Simulation summary

| Formula | Space group | System | expt. | Method | Result |
|---|---|---|---|---|---|
| rock-salt barium telluride | Fm-3m | at 2 GPa | BaTe (Fm-3m) at ambient pressure: volume = 42.62 Å³/atom (diffraction) | r²SCAN | atomic volume 42 A^3/atom |
| ScPtLi2 | P4/mmm | at 10 GPa | - | GGA-PBEsol | density of electronic states g(E) within roughly 0.2 eV on either side of the Fermi level 0.545 states/eV per atom; average vF 4.375 10⁵ m/s |